Calculated properties

DFT-PBEsol gives K2CaZnF6 (space group Fm-3m) a static dielectric constant of 17.5.
r2SCAN+D3(BJ) gives CaAu2GaGe (space group I4mm) (on the lattice of CaRh2GaGe) a density of states within about 0.2 eV of the Fermi level of 0.377 states/eV per atom.
r2SCAN+D3(BJ) predicts that 2H-TaS2 (space group P63/mmc) (remark: without LO-TO splitting) has a highest zone-center phonon frequency of 407 cm-1. In the lab, it shows a highest zone-centre phonon of 404 cm⁻¹ (2H, single crystal, 300 K, Raman spectroscopy).
DFT-PBEsol predicts that Hf2SnBiSb2 (space group Cm) has a volume of 23.9 Å³/atom.